ZnIn2Te4 (I-4): theory against experiment

Band gap: calculated: HSEsol 1.71 eV; GW (G₀W₀@r2SCAN) 1.94 eV; HSE06 hybrid DFT 1.71 eV; DFT-LDA 0.83 eV; QSGW, on the r2SCAN+rVV10 structure 2.17 eV; mTASK, on the r2SCAN+rVV10 structure 2.21 eV; r2SCAN+D3 1.40 eV; revPBE 0.88 eV; PBE0 2.32 eV; TASK, on the r2SCAN+rVV10 structure 1.98 eV; QSGW with the vertex, on the r2SCAN+rVV10 structure 2.00 eV; DFT (PBE) 0.83 eV; DD-r2SCANH with spin-orbit coupling 1.64 eV; r2SCAN meta-GGA 1.34 eV | lab: 1.4 eV (roughly, a direct gap, at an unstated temperature, by optical absorption)